First-principles data

Compound  Symmetry  System  Theory  Remark  Computed least direct gap [eV]  experiment
vacancy-ordered double perovskite cesium hexabromostannate  Fm-3m  lattice parameters and atomic positions from r2SCAN+rVV10  QSGW with the vertex  -  3.89  -
thallium tin sulfide Tl<sub>2</sub>SnS<sub>3</sub>  C2/m  lattice parameters and atomic positions from r2SCAN+rVV10  G0W0 from r²SCAN, plus r²SCAN's shift by spin-orbit coupling  -  1.85  band gap 1.44 eV (monoclinic)
Na2IrO3  C2/m  -  r²SCAN0  -  2.11  band gap 0.42 eV (Mott gap, approximate)
weissbergite (TlSbS2)  P-1  -  LAK  it relaxed far from the starting structure  1.92  smallest direct gap 1.69 eV (300 K, reflectivity)
rock-salt VO  Fm-3m  on the r2SCAN+U structure  r²SCAN0  -  5.10  -
calcium zinc oxysulfide (CaZnOS)  P6<sub>3</sub>mc  -  revPBE  -  2.69  band gap 4.27 eV (powder, diffuse reflectance)
K4Nb6O17  Pna21  on the r2SCAN structure  G0W0 from r²SCAN, plus r²SCAN's shift by spin-orbit coupling  -  4.73  band gap 3.5 eV (layered compound)
tetragonal bismuth oxide iodide  P4/nmm  -  vdW-DF3-opt2  -  1.75  smallest direct gap 1.94 eV (298 K, optical absorption)